{"compound": "Rb2TlCl5", "space_group": "I4mm, tetragonal", "system": "on the lattice of Cs2TlCl5", "method": "hybrid DFT (HSE06)", "calculated lowest direct bandgap [eV]": 3.695, "median photon energy of the optical transitions [eV]": 10.25}
{"compound": "HfPtS3Te", "space_group": "P3m1, trigonal", "system": "+4.5% uniaxial strain along [0001]", "method": "r²SCAN+rVV10", "lattice parameter a [Å]": 3.686, "c lattice constant [Å]": 12.15, "density ρ [g/cm3]": 6.942, "nearest-neighbor distance averaged over all atoms [Å]": 2.531, "shortest center-to-vertex distance in the Hf coordination polyhedron [Å]": 2.546, "maximum distance from Hf to its first-shell neighbors [Å]": 2.563}
{"compound": "SnSb2Te4", "space_group": "R-3m, rhombohedral", "system": "+0.75% uniaxial strain along [1-100]", "method": "rev-vdW-DF2", "cell volume per atom [Å³/atom]": 33, "measured": "unstrained SnSb2Te4 (R-3m): volume = 31.94 Å³/atom (diffraction)"}
{"compound": "B7N4P3", "space_group": "I-4m2, tetragonal", "system": "+1% uniaxial strain along [100]", "method": "DFT (PBEsol)", "hole effective mass m_h* harmonically averaged over directions [mₑ]": 0.305, "E(ε) − E(0) [meV/atom]": 1.252, "axial stress under uniaxial loading (tensile positive) [GPa]": 5.129}